Simulation summary

## CoPd5I2, two-dimensional structure
r²SCAN results
density of states N(E) averaged over approximately E_F ± 0.2 eV: 0.824 states/eV per atom
spin polarization near E_F: -46.67 %
highest spin magnetic moment among all atomic sites: 2.468 μB

## rhombohedral ordered Si0.5Sn0.5 in R3m, -3% biaxial strain in the (0001) plane, other dimensions held
SCAN results
harmonic average of the effective mass of holes over crystal directions: 0.159 m0

## rhombohedral VTaCSi in R3m, -1% uniaxial strain along [0001]
LDA results
calculated E_gap: 0.00 eV

## orthorhombic Hf2NiCu in Amm2
WC results
density of states N(E) averaged over approximately E_F ± 0.2 eV: 0.962 states/eV per atom
mean magnitude of the group velocity on the Fermi surface: 2.180 10⁵ m/s

## trigonal BaPb2P2 in P-3m1
LDA results
average volume per atom: 29.0 Å^3/atom

## hexagonal NiMoP2 in P6_3/mmc, +2.4% uniaxial strain along [0001], other dimensions held
PBE results
mean nearest-neighbour (NN) spacing: 2.369 Å
minimum first-shell coordination distance d_min of P: 2.331 Å
maximum distance from P to its first-shell neighbors: 2.483 Å

## TaNbRu5Pt in Pmm2
PET-OMat-S (machine-learned potential) results
average volume per atom: 14.9 Å^3/atom

## hexagonal W4GaAlC2 in P-6m2, +1% uniaxial strain along [0001]
PBEsol results
density of states N(E) averaged over approximately E_F ± 0.2 eV: 0.581 states/eV per atom
energy difference ΔE with respect to the unstrained lattice: 0.799 meV per atom
σ (uniaxial, tension positive): 1.809 GPa

## orthorhombic ordered Hf0.75Zr0.25O2 in Amm2, -0.75% biaxial strain in the (001) plane
PBE results
lattice parameter along the a axis: 3.571 Å
lattice parameter b: 7.139 Å
c: 10.52 Å
theoretical density: 9.348 g/cm³
mean nearest-neighbour (NN) spacing: 2.059 Å
minimum first-shell coordination distance d_min of O: 2.054 Å

## GaAl3N4 in Pm
GW (G0W0@PBE) results
calculated minimum direct band gap: 4.819 eV
measured: Al0.75Ga0.25N (alloy, wurtzite, P63mc): band gap 5.25 eV (film, 300 K, deep-UV photoluminescence)

## HfCoIrSi2 in Cmme
PBEsol results
average volume per atom: 14.1 Å^3/atom

## orthorhombic ordered TlCl0.5I0.5 in Amm2
TPSS results
calculated minimum direct band gap: 1.728 eV